HSE gives CaLaMgTaO6 in No. 4 a theoretical smallest valence-to-conduction band separation at the same k-point of 6.05 eV.
HSE gives Cd4ZnO5 in I4/m a theoretical smallest valence-to-conduction band separation at the same k-point of 2.39 eV, a theoretical band gap including spin-orbit coupling of 1.05 eV, a theoretical density of 7.97 g/cc and a ΔE vs. competing phases of 57 meV atom⁻¹. When Cd0.8Zn0.2O (alloy, Fm-3m) is measured, the optical gap is 2.52 eV (film, Optical gap).
HSE predicts that PtSi7O16 in C2 has a theoretical smallest valence-to-conduction band separation at the same k-point of 2.07 eV.
PBE0 predicts that Sr3PrMg8(PO4)8 in No. 143 (remark: 4f levels left out) has a theoretical smallest valence-to-conduction band separation at the same k-point of 2.51 eV.